PuCo2 (Fd-3m): calculated and measured properties

Volume. Calculations give 14.94 Å³/atom with MACE-MPA-0 (machine-learned potential) and 13.6 Å³/atom with PET-OMat-S (machine-learned potential). Experiment gives 14.55 Å³/atom (diffraction).